Computed values

* TaNi4Al5 (space group P4/mmm), +0.5% biaxial strain in the (001) plane: MACE-MPA-0 (machine-learned potential) strain energy per atom 0.382 meV atom⁻¹, mean in-plane stress σ∥ (positive = tensile) 0.956 GPa
* CoPt3Ni4 (space group P4/mmm): r2SCAN total magnetic moment per atom 0.8 μ_B/atom
* WFe2Pt (space group I-4m2): LDA orbital magnetic moment of the most magnetic element 0.069 μ_B
* Sc4In2AlN7 (space group I4mm): MACE-MPA-0 (machine-learned potential) formation energy per atom -1.1 eV per atom
* Cd4SeTe3 (space group P3m1): PBEsol volume per atom 33 Å^3/atom
* EuCuAs (space group P-62m): BEEF-vdW electronic DOS in a window of about ±0.2 eV centered on the Fermi energy 0.970 states/eV per atom, spin polarization P close to the Fermi level 95.94 %, maximum local spin moment 6.585 μ_B; vs lab value: EuCuAs (hexagonal BeZrSi-type, P63/mmc): ordered moment = 6.95 μB (for Eu, 1.5 K, powder neutron diffraction)
* Fe5PtPdNi (space group Amm2), +0.5% biaxial strain in the (001) plane: PBEsol volume per atom 12 Å^3/atom
* LaRhNiSnSb (space group P4/nmm), -2% (100) biaxial strain: PET-OMat-S (machine-learned potential) volume per atom 20 Å^3/atom
* Ba2SrAl2SnO9 (space group P-3m1), +2.25% biaxial strain in the (0001) plane: SCAN calculated bandgap 0.0 eV
* ZrCoZn5 (space group P4/mmm): LDA electronic DOS in a window of about ±0.2 eV centered on the Fermi energy 0.700 states/eV per atom
* Cd6SnSiNF (space group F-43m), at the lattice parameters of Ca6SnSiNF: LDA (remark: doubtful) electronic DOS in a window of about ±0.2 eV centered on the Fermi energy 0.412 states/eV per atom
* AgIrPt4Al8 (space group P2/m): PBEsol Debye temperature from elastic wave velocities 354.4 K
* GaIn3AlN5 (space group R3m), uniaxial strain ε = -2.25% along [11-20]: LDA (remark: doubtful: the gap is so narrow that the bands may be crossed or inverted) calculated bandgap 0.1 eV
* AgIn8 (space group I4/mmm), at p = 6 GPa: PBEsol volume per atom 22 Å^3/atom
* ScAuAl (space group P-62m): HSE12s electronic DOS in a window of about ±0.2 eV centered on the Fermi energy 0.226 states/eV per atom
* KCrF2Cl2 (space group P4/mmm), at the lattice parameters of KTiF2Cl2: PBEsol maximum local spin moment 2.384 μ_B